Simulation summary

- Mg3Y2Co2 [Cmmm], +3.6% shear strain between [100] and [010]: PBEsol DOS near EF (about ±0.2 eV) 0.737 states/eV per atom, strain-induced change in total energy 2.901 meV per atom, stress in shear 1.219 GPa
- FeB2 [P6/mmm], in the TaB2 lattice: BLYP lowest zone-center optical phonon frequency (negative if imaginary) 185.4 cm-1
- Co2MoCrTi4 [P4/mmm]: AM05 (remark: doubtful: it includes the strain energy of another functional's geometry) formation enthalpy -0.20 eV per atom
- Pb2MnNSb [P4/mmm]: PET-OMat-S (machine-learned potential) (remark: not the ground state) bulk modulus B 53 GPa
- L12 InAg3: r2SCAN DOS near EF (about ±0.2 eV) 0.290 states/eV per atom, average electron speed at the Fermi level 12.69 10⁵ m/s, arithmetic mean of the Voigt and Reuss shear moduli 23.11 GPa, E_VRH 63.96 GPa, elastic stiffness constant C11 104.5 GPa, elastic stiffness constant C12 85.17 GPa; vs measured: InAg3 (alloy, P63/mmc): Young's modulus = 82.3 GPa (303 K, nanoindentation)
- Al4Ga4TeSe7 [P3m1], under biaxial strain of +0.75% in the (0001) plane: r2SCAN+D3(BJ) relative change in the (0001) interplanar spacing -0.426 %
- Pt7Ni [Fm-3m], -3% uniaxial strain along [111], other dimensions held: PBEsol+DMFT largest screened d-shell local moment in the paramagnetic phase 0.725 Bohr magnetons, largest instantaneous d-shell magnetic moment 1.053 Bohr magnetons, QP mass enhancement 1.351
- NiAg3 [P4/mmm]: MS-B86bl mean atomic volume 15.4 Å^3/atom
- double perovskite Sr2AlTaO6 [Fm-3m], +0.5% biaxial strain in the (110) plane: HSE06+BSE binding energy of the lowest zero-momentum exciton 0.719 eV, reflectance at 589 nm 13.86 %, RI at 589 nm 2.186
- C4H6O2 [P2_1/c], pressurized to 6 GPa: r2SCAN+D4 reciprocal of the direction-averaged inverse hole effective mass 2.912 m_e
- Hg4CdS2Se3 [Imm2]: PBEsol mean atomic volume 27.4 Å^3/atom
- LaFe2Ge [P63/mmc]: r2SCAN elastic stiffness constant C13 38.32 GPa, elastic stiffness constant C33 106.5 GPa, elastic stiffness constant C44 19.74 GPa, largest on-site spin moment 2.568 Bohr magnetons, Poisson's ratio νH in the Hill approximation 0.303, longitudinal sound speed in the polycrystalline material 4.367 km s⁻¹